Calculated properties

tetragonal ordered Mg0.75Cd0.25O [No. 129]
functional: DFT-PBEsol
elastic stiffness constant C13: 100.4 GPa
elastic stiffness constant C33: 248.6 GPa
elastic stiffness constant C44: 93.88 GPa
polycrystalline Poisson's ratio ν (Hill average): 0.261
longitudinal sound speed in the polycrystalline material: 7.405 km s⁻¹
S-wave velocity of the polycrystalline material: 4.212 km s⁻¹

hexagonal TiNi2Ge [No. 194]
functional: DFT-r2SCAN
formation enthalpy: -0.55 eV per atom

Cd2Zn5S5Te2 [R3m]
functional: Stillinger-Weber (force field)
bulk modulus B0: 90 GPa

tetragonal Na2CdSnS4 [No. 82]
functional: r²SCAN+D3(BJ)
calculated bandgap: 2.45 eV

tetragonal CaOs2As2 [No. 139]
functional: DFT-PBEsol
basal-plane resistivity scaling figure of merit (ρ0λ): 27.63 10⁻¹⁶ Ω m²
ρ0λ along c: 14.04 10⁻¹⁶ Ω m²
polycrystalline Poisson's ratio ν (Hill average): 0.276
longitudinal sound speed in the polycrystalline material: 4.392 km s⁻¹
S-wave velocity of the polycrystalline material: 2.442 km s⁻¹
Debye temperature (elastic): 309.3 K

vacancy-ordered double perovskite Cs2PtBr6
functional: RS-DDH
calculated bandgap: 3.16 eV
experimental value: optical gap 1.88 eV (powder)

tetragonal CrCo2Ga [No. 139]
functional: DFT-PBEsol
magnetization M: 0.75 μ_B/atom
experimental value: CrCo2Ga (Fm-3m): saturation moment per atom 0.7525 μB

C3BrN [P21/m], at 2 GPa
functional: HSE06+D3
frequency of the lowest Γ-point optical mode (negative values denote imaginary frequencies): 41.80 cm-1

tetragonal Sc5Co4Ni [No. 123]
functional: DFT-PBEsol
magnetization M: 0.04 μ_B/atom

Nb4C3 [C2/m]
functional: DFT-PBEsol
volume per atom: 12.3 Å³/atom

WRu5N3 [P3m1]
functional: MACE-MPA-0 (machine-learned potential)
frequency of the lowest Γ-point optical mode (negative values denote imaginary frequencies): -119.9 cm-1

monoclinic Ba2Sb2O2Te3 [No. 12]
functional: DFT (LDA)
remark: doubtful: it includes the strain energy of another functional's geometry
formation enthalpy: -1.50 eV per atom